Task: estimate the DFT (r2SCAN) result for Ru2Pt (C2/m) (+2.25% shear strain between [001] and [010]).
Answer: mean nearest-neighbour distance 2.615 Å, shortest Pt–neighbor distance in the first coordination shell 2.665 Å and distance from platinum to the furthest atom in its first coordination sphere 2.838 Å

Task: estimate the DFT-PBE result for BiCoPb$_3$ (P4$_2$/mnm, tetragonal).
Answer: total magnetic moment per atom 0.18 μB/atom

Task: estimate the MACE-MPA-0+D3(BJ) (machine-learned potential) result for Ge$_2$HfO$_8$Zr (I$\bar{4}$, tetragonal).
Answer: elastic stiffness constant C$_{44}$ 77.60 GPa, Voigt-Reuss-Hill Poisson ratio ν$_{VRH}$ 0.312, longitudinal wave speed c$_L$ in a polycrystal 6.964 km s⁻¹, isotropic aggregate V$_S$ 3.641 km s⁻¹ and θ$_D$ from the mean sound velocity 553.0 K

Q: What does RPBE give for fluorite-type CoSi$_2$ (Fm$\bar{3}$m, cubic) ((001)-plane biaxial strain: +2%)?
A: The volume is 13.3 A^3/atom.
In experiments on unstrained CoSi2 (Fm-3m), the volume is 12.87 Å³/atom (diffraction).

Task: estimate the DFT-PBE result for O$_4$ScTa (P$\bar{4}$m2, tetragonal) (at 7.5 gigapascals) (remark: doubtful).
Answer: m$_e$* 0.66 mₑ

Q: What does GW (G₀W₀@PBE) give for CaO$_3$Zr (P3m1, trigonal) ((0001)-plane biaxial strain: +2%)?
A: The calculated bandgap is 5.28 eV.

Task: estimate the PBE+D3(BJ) result for Mo$_3$S$_8$W (P$\bar{6}$m2, hexagonal) (+0.75% strain applied along the [11$\bar{2}$0] axis).
Answer: calculated bandgap 0.77 eV

Task: estimate the DFT-PBEsol result for CeRu2Si2 (I4/mmm) (-1.5% biaxial strain in the (001) plane) (remark: without LO-TO splitting).
Answer: top zone-centre optical mode 406 cm-1

Q: What does PBE+D3(BJ) give for W3MoSe8 (Pmm2) (+1.5% biaxial strain in the (010) plane)?
A: The harmonic average of the effective mass of holes over crystal directions is 0.797 mₑ, the energy difference ΔE with respect to the unstrained lattice is 6.021 meV/atom and the average in-plane normal stress (+ tensile, − compressive) is 3.257 GPa.

Task: estimate the DFT-PBE result for BeCd$_2$HgTe$_4$ (Pm, monoclinic).
Answer: unit cell dimension a 6.428 Å, unit cell dimension b 4.483 Å, c-axis length 9.022 Å, density 6.035 g/cm3, mean nearest-neighbour distance 2.663 Å and cell angle beta (conventional cell) 90.01 deg

Task: estimate the rev-vdW-DF2 result for B$_3$In$_3$N$_5$P (P$\bar{6}$m2, hexagonal).
Answer: density of states within about 0.4 eV of the Fermi energy 0.260 states/eV per atom

Q: What does BLYP give for C$_4$Si$_2$TaTi (P3m1, trigonal)?
A: The density of states within about 0.2 eV of the Fermi energy is 0.297 states/eV per atom.

Task: estimate the DFT-PBEsol result for As$_2$Ga$_2$In$_3$P$_3$ (Imm2, orthorhombic) ((001)-plane biaxial strain: +0.5%).
Answer: volume 24.3 A^3/atom

Task: estimate the DFT-PBE result for Au$_2$InSb$_3$ (Imm2, orthorhombic).
Answer: density 8.365 g/cm3, mean nearest-neighbour distance 2.743 Å, unit cell dimension a 4.390 Å, unit cell dimension b 9.925 Å, c-axis length 7.964 Å and average distance from the Au site to its 4 nearest neighbors 2.752 Å

Q: What does B3LYP give for K2NiF4-type O$_4$SnSr$_2$ (I4/mmm, tetragonal) ((100)-plane biaxial strain: -1%)?
A: The calculated bandgap is 5.05 eV.
As measured, unstrained O4SnSr2 (Cmce) has an optical gap of 4.6 eV (roughly, at an unstated temperature, by optical absorption).

Q: What does DFT-PBEsol give for CaLa2TiO6 (P21/c) (+0.75% uniaxial strain along [010])?
A: The calculated lowest direct band-gap energy E$_{dir}$ is 3.299 eV.

Q: What does DFT-PBE give for MnS2 (Fd-3m)?
A: The calculated bandgap is 0.00 eV.
In experiments on MnS2 (Pa-3), the band gap is 2.0 eV (approximate value quoted from Zhou et al.).

Q: What does DFT (r2SCAN) give for GeIn$_2$O$_7$Si (Cm, monoclinic)?
A: The calculated lowest direct band-gap energy E$_{dir}$ is 2.861 eV.

Q: What does GW (G₀W₀@PBE) give for MoSe$_2$Te$_2$W (P$\bar{6}$m2, hexagonal) (under biaxial strain of +1.5% in the (0001) plane, other dimensions fixed) (remark: doubtful: the step to a band edge, which was taken from another method's bands, may not hold here)?
A: The calculated bandgap is 0.73 eV.

Q: What does DFT-PBE give for MgO$_4$Sc$_2$ (R3m, rhombohedral)?
A: The calculated lowest direct band-gap energy E$_{dir}$ is 3.386 eV.

Q: What does DFT-PBEsol give for O$_8$Ti$_3$V (C2/m, monoclinic) (remark: doubtful)?
A: The density of states within about 0.4 eV of the Fermi energy is 0.286 states/eV per atom and the spin polarization near E$_F$ is 83.16 %.

Task: estimate the AM05 result for CdSe$_2$Zn (P$\bar{4}$m2, tetragonal).
Answer: volume 25.8 A^3/atom

Q: What does PET-MAD-S 1.6 (machine-learned potential) give for GeO$_4$Si (C2, monoclinic) ((001)-plane biaxial strain: +1.5%)?
A: The energy difference ΔE with respect to the unstrained lattice is 1.533 meV/atom and the average in-plane normal stress (+ tensile, − compressive) is 1.068 GPa.

Q: What does MACE-MPA-0+D3(BJ) (machine-learned potential) give for LiPSe2 (Cm)?
A: The volume is 19.2 A^3/atom.